First-principles data

hexagonal Pd6Si2Ge in No. 174 was studied in DFT-PBE, where its V/N equals 14.8 Å^3/atom. rhombohedral CoAl4 in No. 166 was studied in MEAM (force field), where its V/N equals 15.0 Å^3/atom. Within DFT-PBEsol, monoclinic ZnInGaTe4 in No. 5 is found to have a V/N of 31.1 Å^3/atom. Zn3S2Se in R3m was studied in CHGNet 0.3.0 (machine-learned potential), where its V/N equals 21.3 Å^3/atom. L12 FeNi3 in Pm-3m was studied in MEAM (force field), where its V/N equals 11.2 Å^3/atom. Measurements on it find a volume of 11.14 Å³/atom (diffraction). Within PBE+D3(BJ), Hf3SnSe8 in P-3m1 is found to have a V/N of 24.8 Å^3/atom. Within DFT-r2SCAN, cubic BaSr in No. 221 is found to have a V/N of 60.8 Å^3/atom. Within DFT-PBE, tetragonal CeAsS in No. 129 is found to have a V/N of 21.9 Å^3/atom. Within DFT-PBE, orthorhombic MgZn in No. 51 is found to have a V/N of 18.0 Å^3/atom. Within DFT-r2SCAN, cubic Li3Ag in No. 225 is found to have a V/N of 16.9 Å^3/atom. 1T-vanadium(IV) sulfide was studied in DFT (LDA), where its V/N equals 15.4 Å^3/atom. CuAu-ordered InGaSb2 was studied in PET-MAD-S 1.6+D3(BJ) (machine-learned potential), where its V/N equals 31.4 Å^3/atom. Within DFT (LDA), monoclinic Sn2S2SeTe in No. 8 is found to have a V/N of 24.6 Å^3/atom. Au5CuSn6 in P-3m1 was studied in DFT-PBEsol, where its V/N equals 21.8 Å^3/atom. Within SevenNet-0 (machine-learned potential), L12 Fe3Ni is found to have a V/N of 11.6 Å^3/atom. rhombohedral ScZnGaO4 in No. 160 was studied in DFT-PBEsol, where its V/N equals 11.6 Å^3/atom. Within DFT-PBEsol, pyrite-type nickel disulphide is found to have a V/N of 14.0 Å^3/atom. As measured, it has a volume of 15.33 Å³/atom (diffraction). Within PET-OMAD-S (machine-learned potential), tetragonal Re2CrMoO12 in No. 139 is found to have a V/N of 12.9 Å^3/atom. Within DFT-PBEsol, A15 Ta3Au in No. 223 is found to have a V/N of 17.3 Å^3/atom. Measurements on Ta3Au (Pm-3n) find a volume of 17.78 Å³/atom (diffraction). tetragonal CaLaAlO4 in No. 107 was studied in MACE-MPA-0 (machine-learned potential), where its V/N equals 12.3 Å^3/atom. Within MACE-MPA-0 (machine-learned potential), orthorhombic ScV2Ni2N5 in No. 65 is found to have a V/N of 14.1 Å^3/atom. Within PET-OMat-S (machine-learned potential), orthorhombic hafnium(IV) sulfide (HfS2) in No. 29 is found to have a V/N of 19.9 Å^3/atom. rhombohedral ScGa2AlO6 in No. 146 was studied in DFT-PBE, where its V/N equals 10.1 Å^3/atom. tetragonal Ga2SbP in No. 115 was studied in DFT-r2SCAN, where its V/N equals 24.3 Å^3/atom.